Relaxed structures from a DFT study of Br on O's site in LaAlO3 (R-3c)

They can include metastable forms and reference structures, such as a clean host or a free molecule. Learned potentials proposed many of the starting structures, and made any amorphous part.

A periodic cell (Al16BrLa16O47, atomic moments summing to 0.6 μB), relaxed in r2SCAN with forces of up to 0.51 eV/Å left:
80
Lattice="-5.3688 3.0997 8.7405 -5.3688 -3.0997 -8.7405 0 -6.1993 8.7405" pbc="T T T"
La -5.597 -3.099 -5.489
O -5.187 -4.559 -3.425
O -6.796 -2.397 -3.271
O -4.097 -2.01 -3.196
Al -5.345 -3.086 -2.228
O -6.617 -4.08 -1.189
O -3.936 -3.823 -1.161
La -5.368 -6.212 -1.095
La -8.057 -1.567 -1.146
O -5.484 -1.618 -1.054
La -2.691 -1.538 -1.071
Al -2.68 -4.644 0.01
Al -10.715 -0.028 0.005
Al -5.399 -0.036 -0.017
O -7.901 -3.214 0.911
O -4.092 -5.342 1.043
La -5.342 -3.136 1.045
O -9.476 -1.03 1.033
O -6.835 -0.744 0.973
O -5.216 -7.794 1.135
O -6.767 -5.578 1.08
O -2.625 -3.085 1.052
O -4.124 -0.855 1.133
O -1.435 -0.666 1.074
Al -8.036 -1.841 1.956
Al -5.334 -6.21 2.189
Al -2.709 -1.574 2.156
O -9.285 -2.624 3.145
O -6.618 -2.353 3.092
La -8.033 -4.704 3.243
O -1.265 -2.257 3.2
O -6.642 -7.078 3.293
O -3.913 -6.751 3.326
O -5.457 -4.667 3.268
La -2.67 -4.601 3.279
O -3.944 -2.423 3.289
Br -8.207 -0.041 3.317
La -5.279 -0.001 3.25
O -2.77 -0.02 3.283
Al -10.701 -3.089 4.337
Al -5.389 -3.098 4.318
Al -2.667 -7.455 4.558
O -8.004 -6.183 5.42
O -6.797 -3.785 5.409
O -5.371 -1.506 5.38
O -4.124 0.884 5.411
La -5.391 -6.156 5.459
O -2.532 -6.008 5.501
O -9.46 -3.919 5.521
O -4.121 -3.903 5.503
O -1.396 -3.653 5.489
La -2.721 -1.558 5.462
La -8.029 -1.666 5.617
O -6.828 0.817 5.593
Al -8.051 -4.674 6.531
Al -5.399 0.024 6.534
Al -2.682 -4.59 6.583
O -3.966 -0.73 7.543
O -6.632 -5.361 7.568
La -5.352 -3.112 7.641
O -9.302 -5.531 7.668
O -3.962 -5.542 7.674
O -1.244 -5.295 7.657
O -8.09 -3.13 7.669
O -2.816 -3.137 7.679
O -6.635 -0.898 7.668
O -5.462 1.541 7.652
Al -2.682 -1.612 8.676
La -8.029 -4.581 9.714
O -5.346 -4.65 9.815
La -2.721 -4.646 9.797
O -4.119 -2.232 9.808
La -5.393 -0.043 9.798
O -6.8 -2.389 9.893
Al -5.388 -3.099 10.951
O -3.943 -3.819 11.945
O -6.617 -3.921 12.122
O -5.472 -1.588 12.082
Al -2.71 -4.632 13.107
La -5.346 -3.078 14.219

A periodic cell (Al40BrLa40O119, atomic moments summing to 0.6 μB), relaxed in r2SCAN:
200
Lattice="-2.6844 -4.6495 13.1107 8.0532 7.7492 8.7405 -13.4219 1.5498 4.3702" pbc="T T T"
O -2.821 0.003 3.277
La -0.297 0.008 3.276
O -1.299 2.237 3.292
O 1.427 2.601 3.377
Al -8.077 1.526 4.358
Al -2.734 1.582 4.383
O -9.507 0.794 5.347
O -4.131 0.906 5.439
O -6.807 0.659 5.483
O -1.441 0.677 5.471
O -7.995 3.078 5.486
La -5.394 3.119 5.455
O -2.594 3.116 5.463
La -0.046 3.157 5.481
O 2.875 3.271 5.541
O 1.259 1.084 5.566
Al -5.366 0 6.545
Al 0.008 0.038 6.548
Al 2.681 4.72 6.592
O -1.255 -0.914 7.626
O -3.941 -0.65 7.617
La -7.962 1.555 7.64
O -5.491 1.552 7.645
O -6.633 3.982 7.613
O -1.282 4.003 7.631
La 5.371 6.215 7.641
O -6.623 -0.882 7.664
Br -10.925 1.544 7.658
O -0.182 1.538 7.702
La -2.696 1.562 7.653
O -3.956 3.763 7.663
O 1.405 3.76 7.661
O 4.107 4.035 7.676
O -9.307 3.855 7.758
Al -2.686 -1.538 8.733
Al -5.368 3.112 8.737
Al -0.015 3.11 8.743
Al -10.726 3.4 8.947
O -1.428 -2.434 9.838
O -4.108 -2.17 9.829
O -8.003 0.036 9.784
La -5.389 0.002 9.831
O -2.544 0.019 9.809
La -0.009 0.008 9.825
O -13.247 0.061 9.759
O -4.124 2.206 9.842
O -6.805 2.449 9.806
O -1.437 2.48 9.839
La 2.67 4.649 9.832
O -5.271 4.661 9.814
La -2.698 4.656 9.817
O 0.142 4.664 9.8
O -1.429 6.857 9.823
O 3.935 6.86 9.844
O 1.256 7.104 9.809
O 6.617 7.097 9.825
O 1.254 2.213 9.856
La -8.017 4.682 9.852
La -10.717 -0.097 9.993
O -9.509 2.33 9.952
Al -5.367 -3.085 10.921
Al -8.076 1.578 10.926
Al -2.694 1.552 10.918
Al 2.683 1.554 10.935
Al -5.375 6.209 10.911
Al -0.002 6.189 10.9
Al 5.329 6.177 10.908
O -3.942 -3.732 12.025
O -10.857 -1.557 12.031
La -8.043 -1.552 12.023
O -5.51 -1.556 12.026
La -2.697 -1.546 12.012
O -0.122 -1.541 12.004
O -9.316 0.644 12.042
O -3.954 0.634 12.011
O 1.422 0.657 12.028
O -11.994 0.892 11.994
O -6.64 0.877 11.973
O -1.266 0.898 12.001
La -5.387 3.096 12.013
O -2.852 3.07 12.013
La 0.005 3.094 12.003
O 2.558 3.095 12.024
O -1.26 5.249 11.962
O -6.639 5.311 12.026
O 4.093 5.305 12.023
O -3.961 5.527 11.968
O 1.423 5.535 11.988
La -2.688 7.737 11.96
O -0.11 7.738 11.982
O -5.534 7.768 11.972
La 2.667 7.753 12.006
La -10.74 3.124 12.065
O -8.156 3.099 12.06
Al -10.741 0.005 13.14
Al -5.374 -0.003 13.1
Al 0.002 0.025 13.101
Al -2.687 4.586 13.056
Al 2.687 4.645 13.1
Al -8.062 4.659 13.12
Al -5.355 9.276 13.111
O -2.5 6.059 14.079
O -4.103 8.244 14.101
O -7.938 -3.091 14.192
La -5.393 -3.077 14.177
O -9.489 -0.892 14.232
O -4.098 -0.912 14.198
O -6.799 -0.655 14.184
O -1.416 -0.669 14.177
O -12.17 -0.643 14.177
O -5.255 1.541 14.185
La -2.696 1.536 14.198
O 0.141 1.541 14.206
O -10.613 1.558 14.204
La -8.05 1.559 14.205
La 2.69 1.555 14.204
O -1.413 3.7 14.181
O -6.796 3.766 14.229
O 3.956 3.772 14.213
O -9.48 4.001 14.203
O -4.12 3.973 14.181
O 1.273 3.987 14.18
O -7.929 6.2 14.207
La -5.405 6.155 14.18
La 0.036 6.173 14.163
O 2.8 6.204 14.193
La 5.347 6.187 14.222
O -2.514 -3.139 14.261
Al -2.669 7.459 15.076
Al -13.425 -1.544 15.258
Al -8.067 -1.547 15.297
Al -2.668 -1.539 15.316
Al -5.38 3.092 15.294
Al 0.006 3.095 15.28
O -12.003 -2.197 16.35
O -3.939 6.693 16.27
O -1.25 6.987 16.253
O -14.682 -2.429 16.396
O -9.328 -2.443 16.415
O -6.651 -2.204 16.367
La -10.726 0.013 16.385
O -8.191 -0.005 16.39
La -5.377 0.005 16.38
O -2.853 0.035 16.364
La 0.017 0.06 16.385
O -6.641 2.181 16.387
O -1.27 2.216 16.394
O -9.319 2.438 16.374
O -3.963 2.442 16.367
O 1.429 2.446 16.363
La -8.057 4.649 16.391
O -5.539 4.611 16.423
La -2.669 4.595 16.375
O -0.097 4.622 16.389
La 2.679 4.651 16.386
O 5.23 4.658 16.393
O -6.657 7.075 16.369
Al -0.013 6.199 17.447
Al -8.059 1.55 17.476
Al -2.699 1.557 17.475
Al 2.689 1.576 17.479
Al -5.352 6.199 17.453
La -13.402 -1.453 18.415
O -12.159 0.668 18.582
O -6.811 0.665 18.589
O -1.44 0.696 18.594
O -9.487 0.883 18.552
O -4.126 0.902 18.556
O 1.272 0.98 18.591
O -7.93 3.114 18.559
La -5.378 3.108 18.559
O -2.58 3.115 18.553
La -0.006 3.123 18.566
O 2.833 3.142 18.556
O -4.1 5.344 18.598
O 1.255 5.341 18.592
O -1.421 5.533 18.553
O -6.78 5.58 18.576
Al -10.754 0.012 19.687
Al -5.394 0.015 19.664
Al -2.69 4.63 19.664
Al -8.053 4.661 19.665
La -8.066 1.563 20.749
O -5.514 1.558 20.748
O -6.632 4.005 20.731
O -1.265 3.996 20.732
La -5.387 6.203 20.746
O -10.843 1.584 20.752
La -2.698 1.554 20.757
O -0.15 1.566 20.776
O -9.309 3.773 20.768
O -3.951 3.754 20.758
O 1.419 3.758 20.762
Al -5.377 3.104 21.829
Al -0.011 3.103 21.846
O -9.479 2.224 22.947
O -6.8 2.454 22.91
La -2.686 4.644 22.937
La -8.059 4.656 22.936
O -5.247 4.657 22.922

A periodic cell (Al16BrLa16O47, charge +1), relaxed in HSE06 with forces of up to 0.13 eV/Å left:
80
Lattice="-5.3688 3.0997 8.7405 -5.3688 -3.0997 -8.7405 0 -6.1993 8.7405" pbc="T T T"
La -5.734 -3.1 -5.46
O -5.076 -4.55 -3.414
O -6.721 -2.397 -3.351
O -3.98 -2.013 -3.053
Al -5.333 -3.086 -2.211
O -6.699 -4.077 -1.279
La -5.37 -6.204 -1.09
La -8.045 -1.581 -1.133
O -5.587 -1.606 -1.05
O -4.022 -3.815 -1.036
La -2.676 -1.523 -1.05
Al -2.676 -4.638 0.009
Al -10.703 -0.019 0.026
Al -5.385 -0.039 0.008
O -6.665 -5.642 0.948
O -9.349 -1.076 0.874
O -7.733 -3.243 0.984
O -4.017 -0.866 1.017
La -5.302 -3.138 1.065
O -2.535 -3.106 1.086
O -5.075 -7.841 1.221
O -3.983 -5.364 1.173
O -6.693 -0.741 1.168
O -1.351 -0.693 1.175
Al -8.016 -1.842 1.983
Al -5.339 -6.221 2.211
Al -2.727 -1.58 2.167
O -9.396 -2.618 3.034
O -6.765 -7.07 3.19
O -5.593 -4.64 3.231
O -4.065 -2.415 3.18
La -8.054 -4.692 3.269
La -2.683 -4.612 3.289
O -6.755 -2.294 3.327
Br -8.374 -0.006 3.282
La -5.346 -0.002 3.279
O -2.873 -0.008 3.284
O -1.39 -2.237 3.358
O -4.028 -6.69 3.521
Al -10.709 -3.08 4.344
Al -5.389 -3.11 4.337
Al -2.649 -7.458 4.572
O -4.008 -3.95 5.367
O -9.356 -3.929 5.391
O -5.236 -1.533 5.437
O -6.694 0.753 5.395
O -7.912 -6.188 5.456
La -5.388 -6.164 5.493
La -2.729 -1.575 5.489
O -4.019 0.872 5.544
O -2.363 -6.046 5.557
O -6.68 -3.794 5.562
O -1.297 -3.65 5.61
La -7.999 -1.657 5.598
Al -8.048 -4.668 6.546
Al -5.386 0.032 6.547
Al -2.664 -4.595 6.594
O -9.395 -5.499 7.583
O -4.043 -5.532 7.573
O -6.717 -0.872 7.571
O -5.587 1.585 7.621
O -6.721 -5.349 7.718
O -8.188 -3.108 7.652
La -5.364 -3.104 7.65
O -2.933 -3.108 7.653
O -4.041 -0.683 7.714
O -1.331 -5.239 7.828
Al -2.663 -1.609 8.701
La -7.997 -4.555 9.698
O -6.679 -2.402 9.737
O -5.236 -4.659 9.843
La -2.73 -4.63 9.802
La -5.383 -0.039 9.796
O -4.004 -2.244 9.934
Al -5.389 -3.093 10.956
O -6.758 -3.917 11.96
O -4.069 -3.804 12.108
O -5.588 -1.572 12.072
Al -2.73 -4.624 13.128
La -5.304 -3.069 14.226

A periodic cell (Al16BrLa16O47, net moment 1 μB), relaxed in HSE06 with forces of up to 0.10 eV/Å left:
80
Lattice="-5.3688 3.0997 8.7405 -5.3688 -3.0997 -8.7405 0 -6.1993 8.7405" pbc="T T T"
La -5.541 -3.092 -5.47
O -5.297 -4.598 -3.346
O -4.182 -2.079 -3.335
O -6.856 -2.406 -3.201
Al -5.356 -3.064 -2.214
O -3.895 -3.781 -1.2
La -5.39 -6.192 -1.1
O -6.577 -3.987 -1.057
La -8.075 -1.568 -1.142
O -5.377 -1.546 -1.101
La -2.709 -1.515 -1.058
Al -2.69 -4.627 0.008
Al -10.724 -0.026 0.016
Al -5.413 -0.017 0.001
O -6.896 -0.821 0.872
O -4.149 -5.358 0.964
O -8.057 -3.251 0.98
La -5.356 -3.123 1.043
O -1.483 -0.681 1.005
O -5.294 -7.789 1.148
O -2.685 -3.094 1.086
O -9.547 -1.01 1.137
O -6.823 -5.563 1.16
O -4.164 -0.861 1.188
Al -8.058 -1.84 1.973
Al -5.339 -6.196 2.2
Al -2.687 -1.564 2.167
O -6.566 -2.35 3.03
O -3.854 -6.75 3.246
O -1.209 -2.246 3.153
La -8.035 -4.694 3.255
O -5.374 -4.646 3.269
La -2.669 -4.592 3.283
O -9.221 -2.541 3.298
Br -8.062 0 3.277
La -5.203 0.003 3.267
O -2.686 0.003 3.274
O -6.585 -7.041 3.385
O -3.892 -2.373 3.378
Al -10.708 -3.093 4.342
Al -5.395 -3.084 4.326
Al -8.061 -7.726 4.375
Al -2.692 -7.45 4.57
O -6.856 -3.799 5.341
O -1.456 -3.728 5.377
O -5.449 -1.501 5.394
O -4.17 0.872 5.352
O -8.062 -6.192 5.451
La -5.397 -6.147 5.47
La -2.692 -1.553 5.466
O -2.685 -6.039 5.561
O -9.521 -3.93 5.582
O -4.179 -3.879 5.577
La -8.06 -1.643 5.592
O -6.899 0.828 5.672
Al -8.061 -4.663 6.535
Al -5.413 0.026 6.54
Al -2.692 -4.581 6.591
O -6.6 -5.322 7.54
O -3.93 -0.739 7.49
O -1.208 -5.299 7.599
O -8.062 -3.096 7.642
La -5.363 -3.097 7.639
O -2.699 -3.095 7.641
O -5.38 1.552 7.647
O -9.265 -5.509 7.742
O -6.598 -0.873 7.741
O -3.932 -5.448 7.791
Al -2.692 -1.608 8.689
La -8.059 -4.552 9.691
O -4.178 -2.311 9.703
La -2.694 -4.643 9.816
La -5.394 -0.045 9.817
O -5.449 -4.689 9.884
O -6.855 -2.391 9.941
Al -5.395 -3.107 10.956
O -3.895 -3.819 11.901
O -5.37 -1.548 12.017
O -6.57 -3.841 12.25
La -5.361 -3.067 14.245

A periodic cell (Al16BrLa16O47, charge -1), relaxed in HSE06:
80
Lattice="-5.3688 3.0997 8.7405 -5.3688 -3.0997 -8.7405 0 -6.1993 8.7405" pbc="T T T"
La -5.524 -3.089 -5.469
O -5.309 -4.611 -3.327
O -4.174 -2.077 -3.319
O -6.853 -2.403 -3.202
Al -5.358 -3.066 -2.211
O -3.899 -3.777 -1.19
La -5.371 -6.191 -1.099
O -6.578 -3.985 -1.052
La -8.075 -1.568 -1.142
O -5.387 -1.543 -1.103
La -2.712 -1.519 -1.058
Al -2.69 -4.629 0.007
Al -10.725 -0.024 0.014
Al -5.408 -0.016 -0.001
O -6.885 -0.826 0.875
O -4.149 -5.349 0.974
O -8.049 -3.253 0.986
La -5.356 -3.12 1.043
O -1.479 -0.687 1.004
O -5.302 -7.781 1.138
O -2.677 -3.096 1.089
O -9.537 -1.015 1.119
O -6.823 -5.562 1.158
O -4.161 -0.866 1.181
Al -8.056 -1.841 1.973
Al -5.342 -6.195 2.199
Al -2.688 -1.562 2.167
O -6.57 -2.352 3.038
O -1.213 -2.246 3.155
O -3.865 -6.743 3.262
La -8.034 -4.694 3.256
O -5.384 -4.644 3.265
La -2.672 -4.596 3.282
O -9.229 -2.544 3.289
Br -8.066 0.003 3.272
La -5.233 0.002 3.268
O -2.7 0.005 3.27
O -6.589 -7.038 3.386
O -3.896 -2.381 3.369
Al -10.711 -3.094 4.343
Al -5.392 -3.088 4.329
Al -8.062 -7.727 4.374
Al -2.691 -7.451 4.571
O -6.853 -3.802 5.34
O -1.457 -3.732 5.378
O -5.424 -1.512 5.41
O -4.169 0.877 5.357
O -8.054 -6.194 5.454
La -5.396 -6.149 5.468
La -2.694 -1.544 5.455
O -2.674 -6.042 5.563
O -9.52 -3.943 5.57
O -4.174 -3.891 5.569
La -8.059 -1.631 5.581
O -6.891 0.827 5.668
Al -8.061 -4.661 6.534
Al -5.408 0.026 6.542
Al -2.691 -4.583 6.591
O -6.602 -5.325 7.543
O -3.927 -0.727 7.498
O -1.207 -5.298 7.597
O -8.069 -3.095 7.641
La -5.376 -3.096 7.638
O -2.705 -3.093 7.638
O -5.391 1.555 7.644
O -9.268 -5.512 7.734
O -6.601 -0.866 7.741
O -3.929 -5.456 7.784
Al -2.691 -1.607 8.691
La -8.062 -4.559 9.7
O -4.176 -2.302 9.708
La -2.695 -4.65 9.828
La -5.393 -0.045 9.814
O -5.423 -4.68 9.871
O -6.854 -2.392 9.939
Al -5.393 -3.104 10.952
O -3.9 -3.808 11.912
O -5.382 -1.545 12.013
O -6.576 -3.836 12.243
La -5.36 -3.07 14.243

A periodic cell (Al16BrLa16O47, net moment 1 μB), relaxed in HSE06 with forces of up to 0.10 eV/Å left:
80
Lattice="-5.3688 3.0997 8.7405 -5.3688 -3.0997 -8.7405 0 -6.1993 8.7405" pbc="T T T"
La -5.703 -3.101 -5.459
O -5.107 -4.516 -3.465
O -6.707 -2.336 -3.319
O -3.993 -1.981 -3.04
Al -5.337 -3.088 -2.209
O -6.694 -4.109 -1.297
La -5.376 -6.218 -1.069
O -4.016 -3.879 -1.085
La -8.048 -1.578 -1.138
O -5.56 -1.66 -0.979
La -2.668 -1.524 -1.048
Al -2.677 -4.643 0.023
Al -10.703 -0.024 0.023
Al -5.385 -0.038 0.001
O -7.791 -3.165 0.87
O -9.35 -0.984 0.937
O -6.666 -5.539 1.016
O -2.568 -3.054 1.02
O -5.118 -7.781 1.136
La -5.321 -3.144 1.067
O -4.024 -0.798 1.068
O -3.992 -5.325 1.191
O -6.701 -0.691 1.184
O -1.358 -0.659 1.189
Al -8.023 -1.835 1.969
Al -5.337 -6.216 2.214
Al -2.721 -1.575 2.168
O -9.392 -2.647 3.019
O -6.76 -7.097 3.173
O -6.744 -2.399 3.226
O -4.054 -2.445 3.164
La -8.046 -4.699 3.266
O -5.541 -4.698 3.331
La -2.679 -4.6 3.285
O -1.366 -2.292 3.3
O -2.844 -0.054 3.349
La -5.32 0.008 3.265
Br -8.32 -0.071 3.374
O -4.024 -6.78 3.452
Al -10.708 -3.082 4.347
Al -5.394 -3.1 4.337
Al -2.656 -7.447 4.562
O -5.307 -1.464 5.339
O -7.939 -6.147 5.393
O -2.422 -5.965 5.446
O -9.358 -3.871 5.442
O -4.019 -3.858 5.433
La -5.391 -6.154 5.479
La -2.728 -1.569 5.48
O -6.703 0.87 5.477
O -6.688 -3.765 5.58
O -1.3 -3.62 5.628
La -8.023 -1.689 5.647
O -4.025 0.903 5.556
Al -5.393 0.029 6.54
Al -8.048 -4.678 6.555
Al -2.666 -4.591 6.591
O -4.041 -5.568 7.548
O -9.394 -5.534 7.562
O -6.713 -0.907 7.563
O -4.044 -0.775 7.641
O -6.727 -5.42 7.677
O -8.159 -3.155 7.719
O -2.882 -3.174 7.745
La -5.349 -3.109 7.659
O -5.538 1.509 7.709
O -1.329 -5.334 7.753
Al -2.664 -1.607 8.695
La -7.996 -4.585 9.739
O -5.253 -4.602 9.765
La -2.721 -4.638 9.811
O -6.692 -2.341 9.803
La -5.388 -0.034 9.788
O -4.01 -2.202 9.952
Al -5.387 -3.091 10.957
O -6.746 -3.961 11.938
O -4.062 -3.867 12.057
O -5.554 -1.624 12.151
Al -2.724 -4.627 13.125
La -5.323 -3.064 14.232

A periodic cell (Al16BrLa16O47, charge +1), relaxed in DD-RSH-CAM with forces of up to 0.13 eV/Å left:
80
Lattice="-5.3688 3.0997 8.7405 -5.3688 -3.0997 -8.7405 0 -6.1993 8.7405" pbc="T T T"
La -5.736 -3.097 -5.46
O -5.088 -4.552 -3.411
O -6.717 -2.391 -3.353
O -3.974 -2.015 -3.05
Al -5.332 -3.084 -2.21
O -6.704 -4.067 -1.277
La -5.373 -6.201 -1.09
La -8.042 -1.58 -1.133
O -5.577 -1.605 -1.052
O -4.024 -3.82 -1.035
La -2.672 -1.518 -1.049
Al -2.675 -4.636 0.01
Al -10.701 -0.021 0.025
Al -5.386 -0.041 0.009
O -6.662 -5.636 0.949
O -9.345 -1.077 0.87
O -7.747 -3.247 0.983
O -4.014 -0.862 1.017
La -5.307 -3.142 1.064
O -2.545 -3.105 1.086
O -5.086 -7.84 1.218
O -3.978 -5.37 1.171
O -6.686 -0.76 1.164
O -1.346 -0.702 1.176
Al -8.016 -1.851 1.977
Al -5.338 -6.22 2.213
Al -2.728 -1.581 2.167
O -9.4 -2.617 3.03
O -6.768 -7.066 3.191
O -5.583 -4.641 3.231
O -4.07 -2.405 3.179
La -8.051 -4.69 3.269
La -2.681 -4.609 3.29
O -6.758 -2.308 3.321
Br -8.364 -0.006 3.282
La -5.335 0.001 3.28
O -2.864 -0.007 3.284
O -1.392 -2.238 3.358
O -4.029 -6.688 3.524
Al -10.708 -3.081 4.342
Al -5.391 -3.111 4.335
Al -2.649 -7.45 4.578
O -9.352 -3.925 5.392
O -4.006 -3.94 5.368
O -5.247 -1.532 5.435
O -6.689 0.768 5.399
O -7.922 -6.187 5.457
La -5.389 -6.167 5.493
La -2.731 -1.58 5.491
O -4.014 0.865 5.543
O -2.377 -6.043 5.559
O -6.677 -3.801 5.563
O -1.293 -3.659 5.608
La -8.003 -1.666 5.603
Al -8.047 -4.669 6.546
Al -5.387 0.034 6.545
Al -2.664 -4.595 6.594
O -9.399 -5.491 7.583
O -4.049 -5.521 7.577
O -6.723 -0.863 7.57
O -5.577 1.583 7.621
O -6.724 -5.354 7.719
O -8.18 -3.107 7.651
La -5.358 -3.101 7.65
O -2.92 -3.108 7.653
O -4.045 -0.691 7.711
O -1.334 -5.245 7.827
Al -2.663 -1.609 8.7
La -8 -4.551 9.69
O -6.677 -2.399 9.736
O -5.247 -4.661 9.846
La -2.731 -4.631 9.8
La -5.385 -0.042 9.796
O -4 -2.257 9.932
Al -5.391 -3.094 10.958
O -6.762 -3.9 11.967
O -4.072 -3.809 12.11
O -5.579 -1.571 12.07
Al -2.731 -4.623 13.129
La -5.308 -3.07 14.226

A periodic cell (Al16BrLa16O47, net moment 1 μB), relaxed in DD-RSH-CAM:
80
Lattice="-5.3688 3.0997 8.7405 -5.3688 -3.0997 -8.7405 0 -6.1993 8.7405" pbc="T T T"
La -5.543 -3.091 -5.47
O -5.306 -4.6 -3.343
O -4.174 -2.081 -3.327
O -6.85 -2.396 -3.203
Al -5.356 -3.061 -2.214
O -3.902 -3.788 -1.195
La -5.388 -6.19 -1.1
O -6.582 -3.976 -1.055
La -8.078 -1.569 -1.142
O -5.369 -1.544 -1.099
La -2.712 -1.516 -1.058
Al -2.69 -4.625 0.009
Al -10.724 -0.029 0.016
Al -5.413 -0.018 0.001
O -6.885 -0.839 0.872
O -4.143 -5.362 0.967
O -8.069 -3.253 0.98
La -5.358 -3.121 1.043
O -1.477 -0.692 1.006
O -5.301 -7.789 1.148
O -2.693 -3.096 1.088
O -9.539 -1.008 1.128
O -6.816 -5.553 1.159
O -4.157 -0.853 1.187
Al -8.059 -1.846 1.969
Al -5.338 -6.194 2.202
Al -2.686 -1.566 2.165
O -6.576 -2.367 3.032
O -1.216 -2.253 3.155
O -3.863 -6.752 3.254
La -8.037 -4.693 3.254
O -5.366 -4.644 3.269
La -2.671 -4.595 3.283
O -9.229 -2.539 3.291
Br -8.045 0.002 3.274
La -5.193 0.004 3.268
O -2.685 0.004 3.272
O -6.591 -7.034 3.385
O -3.898 -2.364 3.375
Al -10.707 -3.095 4.34
Al -5.395 -3.085 4.326
Al -8.06 -7.724 4.376
Al -2.692 -7.444 4.572
O -6.852 -3.807 5.342
O -1.448 -3.739 5.378
O -5.459 -1.499 5.391
O -4.162 0.863 5.352
O -8.069 -6.192 5.452
La -5.396 -6.147 5.47
La -2.688 -1.554 5.47
O -2.697 -6.037 5.563
O -9.516 -3.927 5.579
O -4.172 -3.87 5.574
La -8.064 -1.652 5.603
O -6.889 0.845 5.673
Al -8.061 -4.665 6.534
Al -5.414 0.027 6.54
Al -2.693 -4.582 6.592
O -6.609 -5.332 7.543
O -3.935 -0.745 7.489
O -1.211 -5.309 7.597
O -8.055 -3.097 7.644
La -5.359 -3.096 7.64
O -2.685 -3.094 7.64
O -5.372 1.552 7.644
O -9.271 -5.501 7.738
O -6.607 -0.862 7.739
O -3.936 -5.441 7.791
Al -2.692 -1.607 8.689
La -8.065 -4.544 9.684
O -4.172 -2.32 9.706
La -2.69 -4.639 9.813
La -5.393 -0.048 9.815
O -5.458 -4.691 9.886
O -6.852 -2.386 9.94
Al -5.395 -3.106 10.956
O -3.901 -3.828 11.904
O -5.364 -1.548 12.015
O -6.58 -3.823 12.247
La -5.361 -3.071 14.243

A periodic cell (Al16BrLa16O47, charge -1), relaxed in DD-RSH-CAM with forces of up to 0.11 eV/Å left:
80
Lattice="-5.3688 3.0997 8.7405 -5.3688 -3.0997 -8.7405 0 -6.1993 8.7405" pbc="T T T"
La -5.531 -3.09 -5.468
O -5.316 -4.613 -3.324
O -4.168 -2.081 -3.314
O -6.847 -2.395 -3.205
Al -5.358 -3.063 -2.209
O -3.905 -3.783 -1.187
La -5.373 -6.19 -1.1
O -6.584 -3.975 -1.051
La -8.076 -1.567 -1.14
O -5.38 -1.542 -1.103
La -2.713 -1.52 -1.06
Al -2.69 -4.626 0.008
Al -10.725 -0.026 0.012
Al -5.408 -0.018 -0.002
O -6.875 -0.841 0.877
O -4.142 -5.356 0.977
O -8.058 -3.254 0.988
La -5.356 -3.118 1.045
O -1.472 -0.695 1.006
O -5.308 -7.781 1.138
O -2.682 -3.097 1.09
O -9.529 -1.011 1.112
O -6.817 -5.554 1.157
O -4.153 -0.86 1.178
Al -8.057 -1.845 1.971
Al -5.343 -6.193 2.201
Al -2.686 -1.564 2.166
O -6.579 -2.365 3.041
O -1.218 -2.251 3.158
O -3.874 -6.747 3.269
La -8.037 -4.692 3.256
O -5.379 -4.643 3.266
La -2.674 -4.598 3.281
O -9.237 -2.539 3.284
Br -8.061 0.005 3.271
La -5.218 0.001 3.269
O -2.695 0.006 3.269
O -6.595 -7.032 3.384
O -3.902 -2.374 3.365
Al -10.711 -3.096 4.341
Al -5.392 -3.089 4.328
Al -8.061 -7.725 4.376
Al -2.692 -7.447 4.573
O -6.849 -3.808 5.344
O -1.451 -3.742 5.378
O -5.429 -1.513 5.411
O -4.162 0.87 5.358
O -8.059 -6.194 5.454
La -5.395 -6.15 5.469
La -2.691 -1.544 5.457
O -2.682 -6.042 5.563
O -9.513 -3.937 5.565
O -4.169 -3.885 5.566
La -8.06 -1.636 5.586
O -6.882 0.84 5.665
Al -8.061 -4.663 6.533
Al -5.409 0.028 6.543
Al -2.691 -4.584 6.59
O -6.611 -5.333 7.546
O -3.933 -0.733 7.501
O -1.212 -5.306 7.598
O -8.065 -3.094 7.64
La -5.374 -3.097 7.638
O -2.696 -3.092 7.636
O -5.384 1.556 7.642
O -9.273 -5.505 7.731
O -6.608 -0.858 7.739
O -3.934 -5.45 7.782
Al -2.692 -1.605 8.692
La -8.062 -4.553 9.694
O -4.171 -2.309 9.71
La -2.693 -4.649 9.826
La -5.391 -0.043 9.815
O -5.427 -4.681 9.871
O -6.849 -2.386 9.934
Al -5.394 -3.103 10.953
O -3.907 -3.815 11.917
O -5.376 -1.545 12.01
O -6.585 -3.822 12.24
La -5.36 -3.071 14.242
